DFT results

CdZn₄S₂Se₃ (R3m, #160) by r2SCAN-L → average volume per atom 22.7 A^3/atom
CaNiMnGe₂ (I4̄m2, #119) by GGA-PBEsol → average volume per atom 16.4 A^3/atom
In₅P₂As₃ (Cm, #8), P = 6 GPa by r²SCAN → average volume per atom 25.2 A^3/atom
Mg₂PtPd (P4/mmm, #123) by r²SCAN → average volume per atom 15.5 A^3/atom
CaTiCu₂Ge (I4̄m2, #119) by HSE → average volume per atom 17.9 A^3/atom
Y₃AgZn₂ (P4/mmm, #123) by r2SCAN+SOC → average volume per atom 23.0 A^3/atom
AlB2-type VB2 (P6/mmm) by HISS+SOC → average volume per atom 7.5 A^3/atom; vs experiment: volume = 7.82 Å³/atom (diffraction)
In₃Al₂GaSb₆ (P31m, #157), ε_biax = +1.5% in the (0001) plane by SevenNet-0 (machine-learned potential) → average volume per atom 33.8 A^3/atom
Zn₃In₃As₂PTe₃ (Cm, #8) by MACE-MPA-0+D3(BJ) (machine-learned potential) → average volume per atom 28.0 A^3/atom
KGaO2 (Pna21) by HISS → average volume per atom 15.3 A^3/atom; vs experiment: KGaO2 (Pbca): volume = 15.07 Å³/atom (diffraction)
InScCu2O2Te2 (P4mm) by HSE → average volume per atom 17.6 A^3/atom
h-ditungsten trinitride by rVV10 → average volume per atom 11.5 A^3/atom
VAu (P4/nmm, #129) by LAK → average volume per atom 16.4 A^3/atom
Ta₃Mo₃Sb₂ (R32, #155) by GGA-PBEsol → average volume per atom 17.0 A^3/atom
CaAu₂AgZn₂ (P3̄m1, #164) by BEEF-vdW → average volume per atom 20.4 A^3/atom
rutile GeO2 (P42/mnm), +1% uniaxial strain along [001] by r²SCAN → average volume per atom 9.4 A^3/atom; vs experiment: unstrained GeO2 (P42/mnm): volume = 9.26 Å³/atom (diffraction)
CaIrSn (P4/nmm, #129), P = 6 GPa by rev-vdW-DF2 → average volume per atom 21.8 A^3/atom
MgHgS2 (R3m), at 1 GPa by GGA-PBEsol → average volume per atom 23.6 A^3/atom
BaCaCu₂P₂ (P3̄m1, #164) by r2SCAN-L → average volume per atom 20.6 A^3/atom
GaAlO₃ (R3c, #161) by GGA-PBEsol → average volume per atom 9.1 A^3/atom
ScNbAl4 (F-43m) by rSCAN → average volume per atom 16.7 A^3/atom
Sr₂Cr₃As₂O₂ (I4̄m2, #119), P = 4 GPa by MACE-MPA-0 (machine-learned potential) → average volume per atom 16.6 A^3/atom
CaIn₂PbBr₆ (R3, #146) by PET-OMat-S (machine-learned potential) → average volume per atom 38.1 A^3/atom
Li₂MgCdAs₂ (P4̄m2, #115) by MACE-MPA-0 (machine-learned potential) → average volume per atom 20.6 A^3/atom
In₃BAsSb₃ (R3m, #160) by r2SCAN+SOC → average volume per atom 29.2 A^3/atom
Ti4V2CN (P-3m1) by r²SCAN → average volume per atom 13.0 A^3/atom
HfZr₃Pt₂ (P4mm, #99) by r²SCAN → average volume per atom 19.8 A^3/atom
KAlTe₂ (I4/mcm, #140) by GGA-PBEsol → average volume per atom 30.9 A^3/atom
CdHg5S4Te2 (P3m1), +1% uniaxial strain along [11-20] by HISS → average volume per atom 28.3 A^3/atom
Mg2CuGaSe4 (I-42m) by PET-OMAD-S (machine-learned potential) → average volume per atom 23.7 A^3/atom
HgZn₂SSe₂ (Cm, #8) by Stillinger-Weber (force field) → average volume per atom 23.5 A^3/atom
Pb₅Si₃ (P4̄3m, #215) by r²SCAN → average volume per atom 32.7 A^3/atom